| Formula | Space group | Case | Theory | Remark | Result | observed |
|---|---|---|---|---|---|---|
| KMoAsCl2 | P-6m2 | - | LDA | - | density of electronic states g(E) within roughly 0.2 eV on either side of the Fermi level 0.303 states/eV per atom; spin polarisation near the Fermi level -34.85 %; largest local magnetic moment (spin contribution) 1.032 μ_B | - |
| nickel fluoride | P4_2/mnm | in the unit cell of MnF2 | PBE | - | speed of sound (shear waves, polycrystal) 2.641 km/s; θD^el 363.6 K | unstrained NiF2 (rutile, P42/mnm): transverse speed of sound = 3.088 km/s (300 K, isotropic Hill average from single-crystal elastic constants, ultrasonic pulse), Debye temperature = 461.9 K (300 K, from elastic constants, from Hill average sound velocities at room temperature, ultrasonic pulse) |
| tetragonal germanium dioxide | - | [100] axis strained by +1.6%, remaining dimensions unchanged | LDA | - | E(ε) − E(0) 2.138 meV atom⁻¹; uniaxial stress σ (positive in tension) 4.735 GPa | - |
| TiWSi4 | F222 | (001) in-plane biaxial strain of +1.6% | PBE | - | theoretical band gap 0.00 eV | - |
| Y6ScGaN8 | P2/m | - | PBEsol | - | volume per atom 13.3 A^3/atom | - |
| Ni3Ag2Cu3Al4 | P3m1 | - | vdW-DF-C09 | - | density of electronic states g(E) within roughly 0.4 eV on either side of the Fermi level 0.403 states/eV per atom | - |
| VAl3O6 | R3 | - | PBEsol | - | volume per atom 8.9 A^3/atom | - |
| hexagonal GeSb4Te7 | P-3m1 | - | HSE06@PBE | doubtful: the step to a band edge, which was taken from another method's bands, may not hold here | theoretical minimum direct band gap 0.241 eV | - |
| Zn5S2Se3 | I-4m2 | - | PET-OMat-S (machine-learned potential) | - | volume per atom 22.2 A^3/atom | - |
| TaCrP8 | C2 | - | PBEsol | - | heat of formation -0.36 eV per atom | - |
| MgCu3O4 | Amm2 | in the unit cell of MgSn3O4 | rev-vdW-DF2 | - | density of electronic states g(E) within roughly 0.2 eV on either side of the Fermi level 0.311 states/eV per atom | - |
| rocksalt zirconium carbide | Fm-3m | - | SevenNet-0 (machine-learned potential) | - | volume per atom 13.2 A^3/atom | volume = 12.98 Å³/atom (298 K, diffraction) |
| Ge4Se3S | Cmc2_1 | - | rev-vdW-DF2 | - | conduction-band effective mass 0.23 mₑ | - |
| K6Si2O7 | P2_1/c | - | PBE+D3 | - | theoretical band gap 3.74 eV | - |
| W2Se3S | - | two-dimensional crystal, uniaxial ε = +2% along the shortest lattice translation | PET-OMat-S (machine-learned potential) | - | E(ε) − E(0) 4.061 meV atom⁻¹; 2D uniaxial stress σ (positive in tension) 2.050 N/m | - |
| GeSiCSn | Cm | - | r2SCAN | - | volume per atom 18.3 A^3/atom | - |
| Ta3NbO10 | Amm2 | (001) in-plane biaxial strain of -2.4% | HSE06@PBE | - | theoretical band gap 4.86 eV | - |
| Ag2CuSn | Pmm2 | +0.5% [001] uniaxial strain | PET-OMat-S (machine-learned potential) | - | volume per atom 17.9 A^3/atom | - |
| YRuBi | F-43m | - | SevenNet-0 (machine-learned potential) | - | volume per atom 24.3 A^3/atom | - |
| 1T-hafnium disulfide | - | -1.5% biaxial strain in (0001), no Poisson relaxation | LDA | - | E(ε) − E(0) 5.978 meV atom⁻¹; half-trace of the in-plane stress tensor (compression negative) -2.897 GPa | - |
| Zr4CN3 | Cmmm | +2% [001] uniaxial strain | PBE | - | density of electronic states g(E) within roughly 0.2 eV on either side of the Fermi level 0.295 states/eV per atom; E(ε) − E(0) 5.442 meV atom⁻¹; uniaxial stress σ (positive in tension) 7.210 GPa | - |
| HfGeTi2O8 | P2 | in the unit cell of HfZrTi2O8 | PBEsol | - | lowest optical-branch frequency at the BZ center (negative for an imaginary mode) 73.53 1/cm; mean electronic dielectric constant ε∞ 5.434; long-wavelength refractive index n∞ averaged over polarisation directions 2.331 | - |
| GeSi2O6 | C2 | strained +3% in shear between [010] and [100] | rigid-ion Morse (force field) | - | lowest optical-branch frequency at the BZ center (negative for an imaginary mode) 137.6 1/cm | - |
| HfSn3O8 | P2/m | in the unit cell of HfTi3O8 | PBE | - | mean nearest-neighbor separation 2.019 angstrom; mean distance between the tin site and the 6 closest atoms 2.019 angstrom | - |